formula; space group; system; theory; result; lab value
S8Se2Sn4Ti; #12; -; PET-OMat-S+D3(BJ) (machine-learned potential); bulk modulus K 32 GPa; -
C6H4S4; P21/c; at 3 GPa; r²SCAN+D3(BJ); V/N 12 Å^3/atom; C6H4S4 (P21/c) at ambient pressure: volume = 13.96 Å³/atom (150 K, diffraction)